First-principles data

## (100)-oriented Ca2Pd3Sb2 surface (space group C2/m), 9.9 Å film
DFT-PBEsol results
surface energy γ: 0.8 J m⁻²

## (10-11)-oriented HfNi6Ge6 surface (space group P6/mmm), 7.6 Å film
DFT-HSE06 results
remark: doubtful: it includes the strain energy of another functional's geometry
surface energy γ: 1.4 J m⁻²

## La2SbSe, (11-20)-oriented film, about 9 Å thick ({110} on the underlying cubic axes)
SOGGA results
work function Φ: 3.1 eV

## titanite-type CaGe2O5 (space group C2/c), Mg atom occupying a Ge lattice site (4-fold site), 25% Mg
DFT-r2SCAN results
unit-cell parameter a: 6.740 Å
b-axis length: 8.945 Å
lattice parameter c: 7.180 Å
doped-site bond distance d_avg, averaged over the 4 nearest neighbours: 1.904 Å
relative change in mean atomic volume: 5.806 %

## (100)-oriented MoPd3 surface (space group I4/mmm), 3.8 Å film
DFT-HSE06 results
density of states within about 0.2 eV of the Fermi energy: 0.403 states/eV per atom

## AuPS2, neutral S-on-P antisite in a sheet, 32-atom cell
MS0 results
remark: doubtful
E_vac − E_CBM: 5.2 eV

## Cd7ZnS5Se3 (space group P3m1), I atom occupying a Se lattice site (site 1 of 3), 1 in 9
DFT-r2SCAN results
substitutional energy: 1.4 eV

## (010)-oriented TiSi2-type RuAl2 surface, 8.0 Å film
HSE03 results
theoretical bandgap: 0.0 eV
experiment: bulk RuAl2 (Fddd): band gap 0.3 eV (polycrystal, 95% dense, Arrhenius fit of resistivity above 500 K)

## In2PBi (space group I-42d), neutral missing P atom, 32-atom cell, from the pure elements
MACE-MPA-0+D3(BJ) (machine-learned potential) results
formation energy: 1.0 eV

## BSF (space group P21/m), Se atom occupying a S lattice site, 1 in 16
rVV10 results
substitutional energy: 0.8 eV

## Pt4NiCuAl9 (space group P1), neutral missing Al atom (site 5 of 9), 45-atom cell
r2SCAN+SOC results
density of states within about 0.4 eV of the Fermi energy: 0.452 states/eV per atom

## Ba4PtP, (001)-oriented film, about 10 Å thick (on the ordered crystal's own axes)
DFT-HSE06 results
work function Φ: 2.3 eV

## B20 PtAl (space group P213), Mn atom occupying a Pt lattice site, 3.12% Mn
DFT-HSE06 results
density of states within about 0.4 eV of the Fermi energy: 0.120 states/eV per atom
spin polarization around the Fermi energy: -4.45 %
largest on-site spin moment: 4.300 Bohr magnetons

## ZrS2 (space group R-3m), 2D sheet, 3 layers
r2SCAN+D3(BJ) results
E_vac − E_CBM: 5.4 eV

## Ca2AgIn (space group Fm-3m), Au atom occupying an Ag lattice site, 1 in 8
r2SCAN+SOC results
remark: doubtful: it includes the strain energy of another functional's geometry
substitutional energy: -0.9 eV

## FeAl6Si2 (space group P-62m)
DFT-PBEsol results
remark: without LO-TO splitting
highest phonon wavenumber at q = 0 (without LO–TO splitting): 363 cm⁻¹

## Zn2WCu12 (space group C2/m)
DFT-HSE06 results
remark: doubtful: it includes the strain energy of another functional's geometry
formation energy per atom: 0.2 eV atom⁻¹

## (010)-oriented Ag6ZnGa5 surface (space group C2/m), 13.1 Å film
DFT-r2SCAN results
surface energy γ: 0.7 J m⁻²

## FeGaAl (space group I4mm)
rSCAN results
remark: doubtful: the gap is so narrow that the bands may be inverted
effective mass of electrons: 2.08 mₑ

## (11-20)-oriented Cd2ZnS2Te surface (space group P3m1), 10.4 Å film
PBEsol+D3(BJ) results
remark: doubtful: it includes the strain energy of another functional's geometry
surface energy γ: 0.4 J m⁻²

## SnPt2S4Se2 (space group P3m1), neutral S vacancy (site 2 of 4), 36-atom cell
r2SCANh results
theoretical largest energy gap near the Fermi level: 0.603 eV
theoretical ε(lowest unoccupied) − ε(highest occupied): 0.603 eV

## (110)-oriented CsO surface (space group Cmce), 10.6 Å film
DFT-r2SCAN results
ionisation energy: 2.1 eV

## A15 Ta3Sn
optB86b-vdW results
density of states within about 0.4 eV of the Fermi energy: 1.000 states/eV per atom

## (100)-oriented Ti2TaNi2Al5 surface (space group P4/mbm), 17.2 Å film
DFT-HSE06 results
density of states within about 0.2 eV of the Fermi energy: 0.379 states/eV per atom

## InSbO3 (space group R-3)
MACE-MPA-0+D3(BJ) (machine-learned potential) results
minimum optical phonon frequency ω_min at the Γ point (imaginary modes negative): 86.86 cm⁻¹

## LaCuCoP2 (space group I-4m2)
BLYP results
remark: doubtful: it includes the strain energy of another functional's geometry
formation energy per atom: -0.6 eV atom⁻¹

## MgV2O4 (space group I41/amd), Au substituting for V, 1 in 8
PBEsol+DMFT results
highest long-lived on-site d-electron moment in the paramagnetic (PM) phase: 1.917 Bohr magnetons
maximum equal-time d-shell moment: 2.160 Bohr magnetons

## NbTi3O8 (space group C2/m), Hf atom occupying a Ti lattice site (site 1 of 2), 1 in 12
DFT-r2SCAN results
unit-cell parameter a: 9.354 Å
b-axis length: 5.997 Å
lattice parameter c: 4.671 Å
doped-site bond distance d_avg, averaged over the 6 nearest neighbours: 2.069 Å
relative change in mean atomic volume: 1.207 %

## FePd3Cu (space group C2/m)
PET-OMat-S (machine-learned potential) results
VRH shear modulus G: 63.89 GPa
polycrystalline Young's modulus (Hill): 171.1 GPa
ν (Hill average): 0.339
polycrystalline longitudinal sound velocity: 4.956 km s⁻¹
polycrystalline shear wave velocity: 2.446 km s⁻¹
θD^el: 342.1 K

## (001)-oriented NaFeGe2O6 pyroxene surface, 10.5 Å film
MS1 results
remark: not the ground state
E_vac − E_CBM: 6.2 eV

## ordered Ga0.4Al0.6P (space group C2), Si atom occupying an Al lattice site (site 2 of 2), 1 in 9
PET-MAD-S 1.6 (machine-learned potential) results
substitutional energy: 1.1 eV

## Ti3NbAl2C2 (space group P3m1), neutral missing Ti atom (site 2 of 3), 32-atom cell
DFT (LDA) results
density of states within about 0.4 eV of the Fermi energy: 0.582 states/eV per atom